Calculated properties

r²SCAN+rVV10 predicts that Cd5Te4Se [I-4] has a net moment of 0.00 μB/atom.

the RPA on formation and cohesion (on r²SCAN's orbitals) gives Ti6BAs2 [P-62m] (remark: from hcp Ti and grey As) a formation energy by the RPA of -0.83 eV per atom.

r2SCAN predicts that CeAlSi2 [P-3m1] (remark: the magnetic order is undecided) has a largest atomic moment of 0.90 μB, a magnetisation of 0.14 T, a size of the spin polarisation at Fermi level of 25 % and a lead of parallel spins over the best other order of 0.0 meV per magnetic atom.

RPBE against the same mixture relaxed again predicts that Fe2CuGe2 [Pmma] (compare: mixture) has an energy in RPBE above the mixture of its competing phases of -20 meV per atom.

a test of r²SCAN's magnetic order (no splitting calculated) predicts that Co2FeO4 (iron cobaltite) [Imma] (remark: not an altermagnet) has a mean altermagnetic splitting in HSE06 of 0.000 eV.

r2SCAN predicts that Rh8Pd [I4/mmm] has a shear modulus of 145 GPa and a Young's modulus of 368 GPa.

r2SCAN gives Ti6Ga2N [P-3m1] a volume of 14.8 Å³/atom.

r2SCAN predicts that anti-NiAs-type rhodium monoboride has a bulk modulus of 295 GPa.

r²SCAN+rVV10 predicts that Si2Se [Imma] has a shear modulus of 25 GPa and a Young's modulus of 67 GPa.

r2SCAN predicts that HfTiN2 [R-3m] has a net moment of 0.00 μB/atom.

r²SCAN+rVV10 predicts that CuAl3P2Se2 [P-4m2] has a density of 3.62 g/cm³, an energy above competing phases of 6 meV/atom and a cohesive energy of 4.21 eV/atom.

r2SCAN gives Y3ScO6 [R-3] a volume of 14.1 Å³/atom.

r2SCAN gives BaMo2TeO9 [P21] a density of 5.41 g/cm³, an energy above competing phases of 2 meV/atom and a cohesive energy of 5.31 eV/atom.

r²SCAN+rVV10 predicts that the (110) surface of ZnSnAsP [Cc] has a surface energy of 0.87 J/m2.

r²SCAN+U predicts that Tl2CuAsO4 [P21] has an energy of formation of -1.15 eV/atom.

r2SCAN predicts that CaCu5-type ThCo5 has an energy of formation of -0.04 eV/atom. When it is measured, the formation enthalpy is -102 kJ/mol (high-temperature direct synthesis calorimetry).

r²SCAN+U gives HgWO4 (mercury(II) tungstate) [C2/c] a bulk modulus of 81 GPa. As measured, it has a bulk modulus of 72.7 GPa (powder, high-pressure X-ray diffraction to 16 GPa).

r²SCAN+rVV10 predicts that the (010) facet of Hg2Cd2ZnTe5 [Cm] has an ionization energy of 5.29 eV.

a learned potential, at 300 K with vibrations, on a structure that the potential relaxed and DFT didn't predicts that YCo2Si2 [I4/mmm] has a volume at 300 K with vibrations by a learned potential of 14.61 Å³ per atom.

r2SCAN predicts that Y2ScFeGe3 [C2/m] has a shear modulus of 61 GPa and a Young's modulus of 149 GPa.

r²SCAN+rVV10 predicts that LaBi3Te6 [P21/m] has an energy of formation of -0.65 eV/atom.

r2SCAN gives CeSiO4 (cerium(IV) silicate) [I41/amd] a bulk modulus of 168 GPa. Measurements on it find a bulk modulus of 171 GPa (zircon, powder, 300 K, high-pressure synchrotron XRD).

AFQMC on cohesion (with the RPA's size correction) predicts that LiCdSb [P63mc] has a cohesive energy by AFQMC of 2.22 eV per atom and a share of the cohesive energy that comes from correlation of 54 %.

r2SCAN gives Ti6Ga2C [P-3m1] an energy of formation of -0.53 eV/atom.